{"formula": "Li₂MnSiO₄", "sg": "#7", "observed": "Li2MnSiO4 (Pmn21): Néel temperature 12 K (from the magnetic susceptibility, on a powder)", "xc": "r2SCAN+U", "Neel temperature [K]": 7.5, "mean field temperature [K]": 15, "Curie Weiss temperature [K]": -17, "magnon bandwidth [meV]": 1.7, "fastest magnon speed [km/s]": 1.1, "slowest magnon speed [km/s]": 0.26}
{"formula": "Cs₂Co₃(N₃)₈", "sg": "#14", "xc": "DFT (r2SCAN)", "Neel temperature [K]": 65, "mean field temperature [K]": 153, "Curie Weiss temperature [K]": 56, "magnon bandwidth [meV]": 41, "fastest magnon speed [km/s]": 5.7}